DFT results

YSc4InN6 in C2/m was studied in r2SCAN, where its volume equals 12.2 Å³ per atom. Within PBEsol, ZrSi2O in #65 is found to have a volume of 14.6 Å³ per atom. cubic CsCdCl3 in Pm-3m (+1% biaxial strain in the (001) plane) was studied in PBE+D3, where its volume equals 30.2 Å³ per atom. Experiment gives unstrained CsCdCl3 (Pm-3m) a volume of 28.12 Å³/atom (diffraction). Within rigid-ion Morse (force field), LiNbO3-type zinc metatitanate in #161 (uniaxial strain ε = +1.5% along [1-100]) is found to have a volume of 10.2 Å³ per atom. ordered W0.5Mo0.5N in #164 was studied in LDA (remark: doubtful: the cells may differ in a second way, such as a distortion that only some of them made, so their differences needn't come from the stated change), where its volume equals 9.8 Å³ per atom. Within PET-OMat-S (machine-learned potential), Li2GeTeO6 in #146 (biaxially strained by +1% in the (0001) plane) is found to have a volume of 9.9 Å³ per atom. Within r2SCAN, In4Cu7Ni in #164 (P = 16 GPa) is found to have a volume of 13.2 Å³ per atom. InBN2 in #8 was studied in r2SCAN, where its volume equals 10.2 Å³ per atom. FePd (iron palladium) in #166 (biaxially strained by -3% in the (10-10) plane) was studied in PBE, where its volume equals 13.6 Å³ per atom. ZrS2 in Fm-3m was studied in PBEsol, where its volume equals 19.8 Å³ per atom. Within PET-OMAD-S (machine-learned potential), In2O in Pn-3m is found to have a volume of 21.4 Å³ per atom. Within GFN1-xTB (tight binding), Nb3WSe7Te in #156 (biaxially strained by +0.75% in the (0001) plane) is found to have a volume of 17.9 Å³ per atom. In2Sc5N7 in #12 (C2/m configuration, 48% heteroatomic pairs) was studied in PBE, where its volume equals 11.9 Å³ per atom. Within PBEsol, InPd5 in #25 is found to have a volume of 15.5 Å³ per atom. In2PN in P-4m2 (at 2 GPa) was studied in WC, where its volume equals 20.0 Å³ per atom. ordered Ga0.5Al0.5N in #156 (biaxially strained by +2% in the (0001) plane) was studied in PBE, where its volume equals 11.5 Å³ per atom. Within EAM (force field), Mo2WTa2 in #69 (biaxially strained by -1.5% in the (001) plane) is found to have a volume of 16.3 Å³ per atom. MnFeBiSrO6 in #146 was studied in PET-OMat-S (machine-learned potential), where its volume equals 12.1 Å³ per atom. Fe4BaKAs4 in #65 was studied in PBE, where its volume equals 20.4 Å³ per atom. CdNiTe2 in R-3m was studied in PET-OMat-S (machine-learned potential), where its volume equals 23.4 Å³ per atom. AgYSTe in #25 (biaxially strained by -1% in the (001) plane) was studied in PET-OMat-S+D3(BJ) (machine-learned potential), where its volume equals 24.4 Å³ per atom. ZrHfBa2O6 in #225 was studied in PBE, where its volume equals 15.0 Å³ per atom. Within MACE-MPA-0 (machine-learned potential), ThCr2Si2-type barium iron arsenide is found to have a volume of 19.6 Å³ per atom. When BaFe2As2 (I4/mmm) is measured, the volume is 20.43 Å³/atom (293 K, diffraction). TaScSn2O6 in #225 was studied in PBEsol, where its volume equals 13.2 Å³ per atom. CuAlI3Br in Cm (at 1 GPa) was studied in PBE+D3(BJ), where its volume equals 28.0 Å³ per atom. TaSbO5 in #107 (P = 10 GPa) was studied in PET-MAD-S 1.6 (machine-learned potential), where its volume equals 16.9 Å³ per atom. Ni6BSi2 in #189 was studied in PBE, where its volume equals 10.3 Å³ per atom. Measurements on Ni6BSi2 (P-62m) find a volume of 10.38 Å³/atom (diffraction). Within PBEsol, Al3As2Sb in Imm2 is found to have a volume of 24.9 Å³ per atom. Within PBE+D3(BJ), SnPbAs2 in #160 (biaxially strained by +0.8% in the (0001) plane) is found to have a volume of 34.0 Å³ per atom. ZnCdSSe in #160 was studied in vdW-DF-cx, where its volume equals 24.2 Å³ per atom. Cd4Mn2S3Se3 in P3m1 was studied in PBEsol, where its volume equals 25.1 Å³ per atom. InAlGa2As2Bi2 in #6 was studied in PET-OMat-S+D3(BJ) (machine-learned potential), where its volume equals 28.7 Å³ per atom.